Task: estimate the PBE result for ordered W0.75Mo0.25O3 (space group Pmmm).
Answer: formation energy -2.05 eV atom⁻¹

Q: What does r2SCAN give for In2CH2 (space group I-4m2)?
A: The formation energy is 0.65 eV atom⁻¹.

Task: estimate the HSE06@PBE result for Ba2LaRuO6 (space group R-3) (under 5 GPa).
Answer: highest spin magnetic moment among all atomic sites 1.997 μB
In experiments on Ba2LaRuO6 (P-1) at ambient pressure, the ordered moment is 1.96 μB (powder, for Ru, neutron diffraction).

Task: estimate the PET-OMAD-S (machine-learned potential) result for Ti2NbMoSi4 (space group Pmm2).
Answer: lowest q = 0 optical phonon frequency ν_opt (minus sign if imaginary) 127.2 1/cm